Simulation summary

Sn5Ge2Si5 [Pm]
functional: DFT-r2SCAN
lattice constant a: 7.309 Å
lattice constant b: 4.195 Å
lattice constant c: 10.36 Å

La2Co2GeSi [P4mm]
functional: DFT-r2SCAN
elastic constant C13: 37.70 GPa
elastic constant C33: 52.82 GPa
elastic constant C44: 21.59 GPa
largest spin moment on one atom: 0.758 μB
Poisson's ratio (Hill average): 0.256
longitudinal speed of sound in a polycrystal: 3.764 km/s

In3Ga5P7As [Pmm2], Al on the Ga site (site 4 of 5), on 1 of 10 sublattice sites
functional: DFT-r2SCAN
substitution energy: -0.41 eV

Ag2CdSnSe4 [Pm], In on the Cd site, on 1 of 4 sublattice sites
functional: DFT-PBEsol
calculated gap between filled and empty levels: 0.000 eV

ZrFe3B2 [P6/mmm]
functional: MS-B86bl
volume: 10.5 Å³/atom

Sc2Rh4ZnSn [R-3m]
functional: PET-OMat-S (machine-learned potential)
shear modulus (Hill average): 69.66 GPa
Young's modulus (Hill average): 181.2 GPa
elastic constant C11: 252.7 GPa
elastic constant C12: 105.6 GPa
elastic constant C13: 96.52 GPa
elastic constant C33: 259.8 GPa

BaEu2NiO5 [Immm], (100) surface, 3.8 Å film
functional: MACE-MPA-0 (machine-learned potential)
surface energy: 0.95 J/m2

LaPdSi [P213], Y on the La site, on 1 of 8 sublattice sites
functional: r2SCAN+SOC
remark: doubtful: it includes the strain energy of another functional's geometry
substitution energy: 0.12 eV

IrZnGa4 [I4/mcm], neutral vacancy on the Ir sublattice, 24 atoms per supercell
functional: DFT-PBEsol
density of states within about 0.4 eV of the Fermi level: 0.390 states/eV per atom

Nb2CN [Imm2]
functional: DFT-r2SCAN
density of states within about 0.4 eV of the Fermi level: 0.488 states/eV per atom

ordered In0.8Al0.2N [I-4m2]
functional: MACE-MPA-0 (machine-learned potential)
formation energy: -0.21 eV/atom

Ti2AlC MAX phase [P63/mmc], Pb on the Al site, doped with 25% lead
functional: TM
density of states within about 0.4 eV of the Fermi level: 0.395 states/eV per atom

Hg2Zn3Se3Te2 [R3m]
functional: Stillinger-Weber (force field)
elastic constant C44: 18.19 GPa
Poisson's ratio (Hill average): 0.340
longitudinal speed of sound in a polycrystal: 3.589 km/s
transverse speed of sound in a polycrystal: 1.769 km/s
elastic Debye temperature: 197.5 K

ZrCu4Al [F-43m]
functional: DFT-PBEsol
density of states within about 0.4 eV of the Fermi level: 0.547 states/eV per atom
shear modulus (Hill average): 49.25 GPa
Young's modulus (Hill average): 133.3 GPa
elastic constant C11: 187.3 GPa
elastic constant C12: 133.1 GPa
elastic constant C44: 73.44 GPa

ordered Mg0.25Zn0.75O [Cc], Ga on the Zn site (site 3 of 3), on 1 of 12 sublattice sites
functional: DFT-HSE06
calculated widest gap near the Fermi level: 2.725 eV
calculated gap between filled and empty levels: 0.000 eV
experimental value: Mg0.25Zn0.75O (alloy, P63mc): band gap 3.83 eV (film, optical absorption)

Ti3ZnN [P63/mmc]
functional: DFT-HSE06
remark: doubtful: it includes the strain energy of another functional's geometry
formation energy: -0.87 eV/atom